Computed values

At the DFT (PBEsol) level, Pb$_{5}$S$_{3}$Se$_{2}$ (No. 166) (-3% axial strain in the [0001] direction) shows a V/N of 26.5 Å3/atom.
At the HSE06+D3(BJ) level, Hf$_{2}$IClBr$_{4}$ (No. 6) shows a V/N of 30.1 Å3/atom.
According to optB86b-vdW, V5RuSi2 (P-4m2) has a V/N of 12.7 Å3/atom.
Measurements on unstrained CdS (F-43m) find a volume of 24.81 Å³/atom (diffraction). At the r2SCAN meta-GGA level, rock-salt cadmium(II) sulfide (No. 225) (+0.5% axial strain in the [111] direction) shows a V/N of 20.4 Å3/atom.
According to rVV10, HfS3 (P21/m) has a V/N of 21.0 Å3/atom.
At the PET-OMat-S (machine-learned potential) level, AgGaSnSe4 (I-4) shows a V/N of 28.5 Å3/atom.
According to SevenNet-0 (machine-learned potential), Sc$_{6}$TaNbO$_{2}$ (No. 225) has a V/N of 17.9 Å3/atom.
In the lab, BNbO4 (I41/amd) shows a volume of 8.81 Å³/atom (diffraction). At the MACE-MPA-0 (machine-learned potential) level, BNbO4 (F-43m) shows a V/N of 18.6 Å3/atom.
When Bi2Se2Te (R-3m) is measured, the volume is 29.43 Å³/atom (diffraction). At the PET-OMAD-S+D3(BJ) (machine-learned potential) level, Bi$_{2}$Se$_{2}$Te (No. 71) (remark: doubtful: it relaxed to a cell whose proportions differ from the given one's by over 8%) shows a V/N of 29.5 Å3/atom.
According to TM, Y$_{3}$AsTe$_{2}$ (No. 164) ((0001) plane strained biaxially by +1.5%) has a V/N of 27.4 Å3/atom.
Experiment gives VNi3 (I4/mmm) a volume of 11.14 Å³/atom (diffraction). At the SG4 level, D022 VNi3 (I4/mmm) shows a V/N of 10.8 Å3/atom.
According to r2SCAN meta-GGA, CsRbAuCl (No. 160) has a V/N of 42.1 Å3/atom.
According to SevenNet-0 (machine-learned potential), Sc2RuAgC (P4/mmm) has a V/N of 16.4 Å3/atom.
At the HISS level, Ba$_{2}$SnGe (No. 5) shows a V/N of 36.3 Å3/atom.
At the r2SCAN meta-GGA level, KB2NbO6 (R-3) shows a V/N of 12.5 Å3/atom.
At the HSE06 hybrid DFT level, Mg$_{4}$Sn$_{3}$GeSb$_{8}$ (No. 1) shows a V/N of 33.8 Å3/atom.